Computed values

brownmillerite Co2Sr2O5 (Ima2, orthorhombic)
functional: revPBE
spin moment of Co: 2.45 μB
spin moment of O: 0.33 μB
experiment: ordered moment = 3.12 μB (for Co, give or take 0.13, the larger of two, on the octahedral site, at 10 K, by neutron diffraction, on a powder)

Ag2Lu (I4/mmm, tetragonal)
functional: GGA-PBEsol
lattice constant a: 3.603 Å
lattice constant c: 9.030 Å
experiment: a = 3.628, c = 9.113 Å (MoSi2 type)

CrB-type NiPr
functional: rVV10
formation energy: -0.31 eV/atom
experiment: formation enthalpy = -56.2 kJ/mol (by direct synthesis calorimetry)

wurtzite beryllium oxide (P63mc, hexagonal), using the r²SCAN-relaxed structure
functional: r2SCAN with independent particles and r2SCAN's gap, at long wavelengths
refractive index: 1.71
birefringence: 0.0143
experiment: refractive index = 1.719 (hexagonal, 293 K), size of the birefringence = 0.014 (single crystal)

gold monoselenide (AuSe) (C2/m, monoclinic)
functional: r²SCAN
lattice constant a: 8.768 Å
lattice constant b: 3.692 Å
lattice constant c: 6.373 Å
cell angle β: 104.72 degrees
experiment: a = 8.355, b = 3.663, c = 6.262 Å (X-ray diffraction, on the paper's own axes)

CoTa2O6 (P42/mnm)
functional: PBE+U
remark: of the electrons alone, at long wavelengths
refractive index: 2.39
birefringence: 0.0802

molybdenum (Mo)
functional: GGA-PBE
volume: 15.8 Å³/atom
experiment: volume = 15.59 Å³/atom (diffraction)

wulfenite (PbMoO4) (I41/a)
functional: HSE06+D3
remark: D3 may have made this false
calculated band gap: 3.77 eV

half-Heusler NiDySb
functional: PBE0
lattice constant a: 6.303 Å
experiment: a = 6.298 Å (powder)

bismuth copper oxyselenide (BiCuOSe) (P4/nmm, tetragonal)
functional: BEEF-vdW
lattice constant a: 3.985 Å
lattice constant c: 9.197 Å
experiment: a = 3.926, c = 8.925 Å (tetragonal layered, XRD refinement)

thallium gallium telluride (TlGaTe2) (I4/mcm, tetragonal)
functional: r2SCAN0
Debye temperature: 154 K
experiment: Debye temperature = 155 K (TlSe type)

2H-molybdenum diselenide
functional: r2SCAN+D3
static dielectric constant: 13.3
experiment: static permittivity = 20 (in the basal plane)